| Formula | Symmetry | Case | Theory | Remark | Result | lab value |
|---|---|---|---|---|---|---|
| hexagonal CuGeLa3Se7 | P63 | - | PBE | - | volume 26.2 Å³/atom | volume = 25.46 Å³/atom (diffraction) |
| monoclinic B3NaO5 | P21/c | - | PET-OMat (a learned potential that was trained on PBE), at its own relaxed structure and not DFT's | - | energy of formation -2.40 eV/atom | formation enthalpy = -2299.1 kJ/mol (monoclinic, 298 K) |
| monoclinic Cl2NbS2 | C2/m | - | HSE06 | it relaxed far from the starting structure | theoretical band gap 2.67 eV | band gap = 1.89 eV (single crystal, 298 K, indirect, optical absorption) |
| A-type Pr2O3 | P-3m1 | - | optB88-vdW | - | lattice constant a 3.896 Å; lattice constant c 6.093 Å | a = 3.857, c = 6.012 Å (hexagonal) |
| D022 Al3Ta | - | - | MS2 | - | lattice constant a 3.828 Å; lattice constant c 8.501 Å | a = 3.84, c = 8.56 Å (DO22) |
| scheelite-type BaMoO4 | I41/a | - | rVV10, under hydrostatic pressure | - | bulk modulus 66 GPa | bulk modulus = 56 GPa (scheelite, high-pressure synchrotron powder X-ray diffraction) |
| rock salt SYb | - | - | revTPSS | - | energy of formation -2.26 eV/atom | formation enthalpy = -97.9 kcal/mol, or -2.12 eV/atom (298 K) |
| D019 Al3Y | - | - | MS2 | - | volume 19.4 Å³/atom | - |
| cubic double perovskite Ba2MgO6W | - | - | r2SCAN+rVV10 | - | volume 13.2 Å³/atom | volume = 13.32 Å³/atom (diffraction) |
| orthorhombic BaCrO4 | Pnma | - | optB86b-vdW | - | energy of formation -2.61 eV/atom | formation enthalpy = -1428 kJ/mol (298 K) |
| cubic CdCu3O12Ti4 | Im-3 | - | RPBE | - | spin moment of Cu 0.56 μB | - |
| cubic FeO4V2 | Fd-3m | - | r2SCAN+rVV10 | - | lattice constant a 8.354 Å | a = 8.454 Å (cubic spinel, 298 K) |
| bismuthinite (Bi2S3) | - | based on the r²SCAN-rVV10 crystal structure | G₀W₀@r2SCAN | - | theoretical band gap 2.02 eV | band gap = 1.3 eV (direct) |
| monoclinic AuCl3 | P21/c | - | r2SCAN+rVV10, corrected for spin-orbit coupling | - | energy of formation -0.47 eV/atom | formation enthalpy = -28.3 kcal/mol (298 K) |
| cubic Eu | Im-3m | - | vdW-DF2 | - | elastic constant C33 19.2 GPa; elastic constant C44 17.4 GPa; elastic constant C66 17.4 GPa | - |
| 1T-Se2Zr | - | based on the r²SCAN-rVV10 crystal structure | G₀W₀@PBE | - | theoretical band gap 1.17 eV | band gap = 1.2 eV |
| blythite (Mn5O12Si3) | - | - | r2SCAN | - | cohesive energy 5.62 eV per atom | - |
| tetragonal BaNd2O5Zn | I4/mcm | based on the r²SCAN-rVV10 crystal structure | r2SCAN | - | electronic permittivity 4.45 | - |
| infinite-layer LaNiO2 | - | - | r2SCAN0 | - | elastic constant C33 259 GPa; elastic constant C44 62.6 GPa; elastic constant C66 109 GPa | - |
| monoclinic Cs2P2Se6Sn | P21/c | - | optB86b-vdW | - | energy of formation -0.62 eV/atom | - |
| tetragonal C2Gd | - | - | optB88-vdW | - | spin moment of Gd 6.81 μB | - |
| α-MnO4S | - | - | AM05 | - | lattice constant a 5.290 Å; lattice constant b 8.129 Å; lattice constant c 6.828 Å | a = 5.267, b = 8.046, c = 6.848 Å (diffraction, on the paper's own axes) |
| alpha-H2Mg | - | - | HSE06+D3 | - | volume 9.6 Å³/atom | volume = 10.27 Å³/atom (diffraction) |
| orthorhombic ClFeO | Pmmn | - | B3LYP | it relaxed far from the starting structure | lattice constant a 3.364 Å; lattice constant b 3.778 Å; lattice constant c 11.044 Å | a = 3.302, b = 3.78, c = 7.917 Å (diffraction, on the paper's own axes) |